DFT results

DFT (PBEsol) run on B2 IrLu (remark: doubtful: the average over energy may be far from the value at the Fermi level itself, and can even change the other way) finished: density of states within about 0.4 eV of the Fermi level = 0.363 states/eV per atom
DFT (PBE) run on AlBaSiH [P3m1], ε_biaxial = +0.5%, strain plane (0001) in the ordered-cell basis finished: lattice constant a = 4.350 Å, lattice constant c = 5.186 Å; vs experimental value: unstrained AlBaSiH (P3m1): a = 4.309 Å (powder)
PBE+D3(BJ) run on ordered Cd₀.₇₅Zn₀.₂₅S [P4̄3m], neutral Cd vacancy (V_Cd), 32-atom supercell, referenced to the pure elements (remark: doubtful: it includes the strain energy of another functional's geometry) finished: formation energy = 3.87 eV
DFT (PBEsol) run on cadmium chromium selenide CdCrSe₂ [R3m], (112̄0) face, 4.2 Å thick film finished: net magnetic moment = 1.00 μB/atom
DFT (PBEsol) run on fcc La [Fm3̄m], neutral interstitial O atom (Oᵢ), 36-site supercell finished: density of states within about 0.4 eV of the Fermi level = 1.550 states/eV per atom
DFT (PBEsol) run on tungsten molybdenum sulfide WMo₂S₆, neutral W antisite on the Mo site (W_Mo) in a sheet, 36-site supercell finished: ionization energy = 5.88 eV
DFT (PBE) run on indium silver telluride InAgTe₂ [P4̄2₁m] finished: volume = 29.9 Å³/atom; vs experimental value: InAgTe2 (I-42d): volume 33.02 Å³/atom (diffraction)
DFT (PBEsol) run on L11 PtCu [R-3m], neutral Cu-on-Pt antisite, 32-atom cell, Cu-rich finished: formation energy = -0.03 eV
DFT (PBEsol) run on SnSi₃CGe₃ [Cm] finished: bulk modulus = 92 GPa
rev-vdW-DF2 run on Ag₃AsO₄ [P4̄3n], substitutional Sn impurity at the As site (Sn_As), sublattice concentration 1/4 (remark: doubtful) finished: density of states within about 0.4 eV of the Fermi level = 0.232 states/eV per atom
HSEsol run on TiSiC₂ [P3m1], (112̄0) face, 4.9 Å thick film finished: ionization energy = 4.68 eV
PBE+D3(BJ) run on B1 AlN finished: calculated band gap = 4.68 eV; vs experimental value: AlN (wurtzite, P63mc): band gap 6.2 eV (298 K)
PBEsol+D3(BJ) run on gallium aluminum arsenide Ga₅AlAs₆ [Pm], neutral interstitial Li atom (Liᵢ), 24-site supercell finished: calculated widest gap near the Fermi level = 0.611 eV, calculated gap between filled and empty levels = 0.000 eV
DFT (PBEsol) run on Ta₂Si₃C₅ [R3m], neutral C vacancy (V_C) (site 2 of 5), 40-site supercell finished: density of states within about 0.4 eV of the Fermi level = 0.303 states/eV per atom
EAM (force field) run on Au [Fm-3m] finished: shear modulus (Hill average) = 30.07 GPa, Young's modulus (Hill average) = 84.44 GPa, elastic constant C11 = 168.8 GPa, elastic constant C12 = 135.3 GPa, elastic constant C44 = 44.50 GPa, Poisson's ratio (Hill average) = 0.404; vs experimental value: shear modulus 27 GPa (approximate value), Young's modulus 79 GPa (fcc), C11 192.9 GPa (fcc, single crystal, 298 K, adiabatic), C12 162.8 GPa (A1, single crystal, 298 K, adiabatic), C44 42 GPa (fcc, 298 K), Poisson's ratio 0.42 (fcc)
DFT (LDA) run on rutile VO2 [P42/mnm], (001) surface, 8.2 Å film finished: mean distance to the nearest neighbour = 1.807 Å, distance between the film's outermost nuclei = 6.938 Å, shortest distance between two atoms = 1.772 Å
DFT (PBE) run on In3As2Sb [I-4m2], (100) surface, 8.9 Å film (remark: doubtful: it includes the strain energy of another functional's geometry) finished: surface energy = 0.37 J/m2
PBE+D3(BJ) run on Ga₈Te₃Se₃S₂ [Pm] finished: formation energy = -0.48 eV/atom
DFT (r2SCAN) run on PtNiCuAl3 [R3m], Pb substituting for Pt, 14.3% Pb finished: density of states within about 0.4 eV of the Fermi level = 0.473 states/eV per atom
DFT (PBEsol) run on yttrium indium nitride YInN₂ [I4₁/amd], (001) face, 11.6 Å thick film finished: ionization energy = 3.82 eV
PBE+D3(BJ) run on rutile SnO₂, (100) face, 7.2 Å thick film (remark: doubtful: it includes the strain energy of another functional's geometry) finished: surface energy = 1.46 J/m2
BLYP run on rock-salt LaSe [Fm3̄m], (001) face, 15.3 Å thick film finished: work function = 1.99 eV
SevenNet-0 (machine-learned potential) run on SnPtS4 [Imma] finished: volume = 23.2 Å³/atom
PET-MAD-S 1.6 (machine-learned potential) run on Sb₂STe₂ [P2₁/m] finished: volume = 32.0 Å³/atom